crystal	symmetry	case	theory	result	experiment
Mg3Pb5S7Se	R3m	+1.6% biaxial strain in the (0001) plane, other dimensions held	DFT (r2SCAN)	mean distance to the nearest neighbour 2.860 Å; shortest distance from Mg to its first shell of neighbours 2.704 Å; longest distance from Mg to its first shell of neighbours 2.805 Å	-
wurtzite AlAs	P63mc	ε_[1-100] = +1.5%, uniaxial	GFN1-xTB (tight binding)	volume 21.8 Å³/atom	unstrained AlAs (F-43m): volume 22.67 Å³/atom (diffraction)
Hf3Sn3N8	R-3m	(11-20) plane strained biaxially by -2%	DFT (PBE)	volume 13.2 Å³/atom	-
LiInBr2I2	P2/m	+2% (100) biaxial strain, out-of-plane dimension fixed	HSE06@PBE	computed band gap 2.36 eV	-
CoBi2MnO6	C2/c	-	PBE+U	volume 12.3 Å³/atom	-
PtCoB2	I-4m2	(001) plane strained biaxially by +1.5%	DFT (PBE)	strain normal to the (001) plane -1.660 %	-
Li8VO6	R-3	pressure: 2.5 GPa	DFT (PBEsol)	net moment 0.07 μB/atom	-
CrN	I4/mmm	-	revPBE	net moment 0.00 μB/atom	-